Calculated properties

a (100)-oriented CsKS surface (space group P4/nmm, no. 129) (10.1 Å thick film) was studied in hybrid DFT (HSE06), where its theoretical band gap equals 2.5 eV.
Within hybrid DFT (HSE06), a (110)-oriented BaPt$_2$Sb$_2$ surface (space group C2/m, no. 12) (14.3 Å thick film) is found to have a work function of 3.9 eV.
A neutral Ta vacancy defect in Ta$_2$PdC (space group R$\bar{3}$m, no. 166) (28 atoms per supercell) was studied in DFT-PBEsol, where its density of states within about 0.4 eV of the Fermi level equals 0.524 states/eV per atom.
1T-TaS$_2$ (space group P$\bar{3}$m1, no. 164) was studied in DFT (r2SCAN), where its density of states within about 0.4 eV of the Fermi level equals 0.458 states/eV per atom.
Within DFT-PBEsol, NaLi3H4Se4 (space group P2) is found to have a density of 2.644 g/cm³, a mean distance to the nearest neighbour of 1.878 Å, a lattice constant a of 5.906 Å, a lattice constant b of 5.838 Å, a lattice constant c of 6.666 Å and a β of the conventional cell of 96.35 °.
A neutral Mg vacancy defect (next to 4 Mg, 8 Rh and 2 Si) in Mg$_2$Rh$_3$Si (space group Cmmm, no. 65) (36 atoms per supercell) was studied in TASK, where its density of states within about 0.4 eV of the Fermi level equals 0.278 states/eV per atom.
Within DFT (r2SCAN), the (110) surface of Ti3Nb2Ru5 (space group P2/m) (8.4 Å film) is found to have a mean distance to the nearest neighbour of 2.523 Å, a distance between the film's outermost nuclei of 7.508 Å and a shortest distance between two atoms of 2.428 Å.
A W-on-Hf substitution in HfTe$_5$ (space group Cmcm, no. 63) (site fraction 1/6) was studied in CAM-B3LYP (remark: doubtful), where its theoretical widest gap near the Fermi level equals 1.684 eV, its theoretical gap between filled and empty levels equals 1.684 eV and its net spin moment of the cell equals 2 μB. When undoped HfTe5 (Cmcm) is measured, the band gap is 0.02 eV (single crystal, Arrhenius fit of resistance).
Within r²SCAN+SOC, the (10-10) surface of ZrPdSi (space group P-62m) (22.8 Å film) is found to have a density of states within about 0.2 eV of the Fermi level of 0.463 states/eV per atom.
A (110) film of SrCa4Mg (about 8 Å thick (on the ordered crystal's own axes), with Ba for the outermost Ca) was studied in hybrid DFT (HSE06), where its work function equals 2.5 eV.
Sc$_2$NiGa (space group P4/mmm, no. 123) was studied in r²SCAN+rVV10, where its density of states within about 0.4 eV of the Fermi level equals 0.565 states/eV per atom.
Within DFT-PBEsol, HfTiNbSn (space group P4mm) is found to have a density of states within about 0.2 eV of the Fermi level of 0.697 states/eV per atom, a mean Fermi velocity of 3.772 10⁵ m/s, a shear modulus (Hill average) of 53.58 GPa, a Young's modulus (Hill average) of 141.1 GPa, an elastic constant C11 of 173.6 GPa and an elastic constant C12 of 115.0 GPa.
A neutral Mg vacancy defect in MgLaPd$_2$Zn (space group I$\bar{4}$m2, no. 119) (25-atom cell, chemical potentials of the pure elements) was studied in r²SCAN+SOC (remark: doubtful: it includes the strain energy of another functional's geometry), where its formation energy equals 1.5 eV.
Mn$_2$ZnO$_6$ (space group P$\bar{3}$1m, no. 162) was studied in vdW-DF-cx, where its density of states within about 0.2 eV of the Fermi level equals 0.389 states/eV per atom, its spin polarisation near the Fermi level equals 100 % and its largest spin moment on one atom equals 2.027 μB.
a (110)-oriented Hf$_3$SiN surface (space group Cmcm, no. 63) (6.4 Å thick film) was studied in DFT (r2SCAN), where its surface energy equals 2.4 J/m2.
Within DFT (r2SCAN), a (0001)-oriented Ti$_3$Pd$_4$In$_2$ surface (space group P$\bar{3}$m1, no. 164) (8.5 Å thick film) (remark: doubtful) is found to have a largest spin moment on one atom of 0.112 μB.
Within DFT-PBEsol, ordered Hg$_{0.5}$Zn$_{0.5}$Se (space group Pna2$_1$, no. 33) is found to have a lowest optical phonon at the zone centre (negative if imaginary) of 26.32 cm⁻¹.
Within DFT (LDA), a (100)-oriented CaRh$_2$Ge$_2$ surface (space group P4/nmm, no. 129) (6.3 Å thick film) is found to have a theoretical band gap of 0.0 eV.
Se substituting for S (8-fold site) in CeS2 (space group P4/nmm) (1 in 16) was studied in hybrid DFT (HSE06) (remark: doubtful: the cells may be in different spin or electronic states, so their differences needn't come from the stated change), where its net spin moment of the cell equals 7.731 μB.
AgAl (space group P63/m) was studied in EAM (force field), where its volume equals 19 Å³/atom. Measurements on AgAl (R-3m) find a volume of 17.18 Å³/atom (diffraction).
a (110)-oriented Ti$_3$WNi$_2$ surface (space group P4/mmm, no. 123) (8.7 Å thick film) was studied in r²SCAN+rVV10, where its work function equals 4.5 eV.
Within OFR2, V substituting for Zr in Ruddlesden-Popper Ba2ZrO4 (space group I4/mmm) (1 in 5) is found to have a theoretical widest gap near the Fermi level of 1.383 eV and a theoretical gap between filled and empty levels of 0.864 eV.
Within TASK, a (10$\bar{1}$1)-oriented Na$_2$Li$_2$PbSb$_2$ surface (space group R$\bar{3}$m, no. 166) (8.4 Å thick film) is found to have an electron affinity of 2.5 eV.
Within hybrid DFT (HSE06), a (10$\bar{1}$0)-oriented SrAgIn surface (space group P$\bar{6}$2m, no. 189) (6.7 Å thick film) is found to have a work function of 2.5 eV.